Simulation summary

Crystal & Space group & observed & Method & Volume [Å³ per atom] \\
\hline
H4CdZnO4 & No. 10 & - & r2SCAN+D3(BJ) & 8.8 \\
GaAlAsSb & Pm & - & r2SCAN & 26.0 \\
Pb & No. 229 & Pb (Fm-3m): volume = 30.33 Å³/atom (diffraction) & r2SCAN & 31.2 \\
MgZn4Se5 & Cm & - & PBEsol & 23.0 \\
HgTe & No. 216 & volume = 33.50 Å³/atom (diffraction) & PBEsol+D3(BJ) & 33.3 \\
CdGeFe4O8 & No. 216 & - & MACE-MPA-0 (machine-learned potential) & 11.8 \\
NbTaLi2O6 & No. 148 & - & MACE-MPA-0+D3(BJ) (machine-learned potential) & 10.8 \\
CsRbB2C14 & Imm2 & - & revPBE+D3(BJ) & 14.4 \\
m-NbLaO4 & - & volume = 13.85 Å³/atom (diffraction) & PBEsol & 13.6 \\
MnHf2Ta3Sb2 & No. 6 & - & SevenNet-l3i5 (machine-learned potential) & 19.1 \\
MoP2 & C2/m & - & PET-OMAD-S (machine-learned potential) & 14.3 \\
Ag3Pt & No. 221 & - & MACE-MPA-0 (machine-learned potential) & 17.2 \\
Co3Fe & No. 221 & - & MEAM (force field) & 11.3 \\
Sn2HfN4 & No. 11 & - & PBEsol & 16.4 \\
CoPtSi4 & No. 166 & - & PBEsol & 14.1 \\
Rh3Zn3Ti2 & No. 69 & - & PBEsol & 13.8 \\
NbP & I41md & - & PBEsol & 15.5 \\
BeGeAs2 & I-42d & - & r2SCAN & 19.8 \\
SnLiMg & No. 216 & - & PBEsol & 21.4 \\
Na3LiI4 & R-3m & - & PET-OMat-S (machine-learned potential) & 32.9 \\
MoW2Se3Te3 & Cm & - & r2SCAN+D3(BJ) & 22.8 \\
Zr2Hf2N3 & No. 160 & - & PET-MAD-S 1.6 (machine-learned potential) & 13.6 \\
InSe & No. 160 & - & PBE+D3(BJ) & 29.0 \\
B6N3Sb2P & No. 157 & - & PET-OMAD-S (machine-learned potential) & 10.6 \\